In the lab, AuI (P42/ncm) shows a volume of 32.48 Å³/atom (diffraction). When gold monoiodide in Cmcm is calculated with r2SCAN+D4, the volume is 34.6 Å³/atom.

When the (013) facet of WNiB2 in Pmma (ISPIN = 1) is calculated with DFT-r2SCAN, the surface energy is 2.57 J/m2.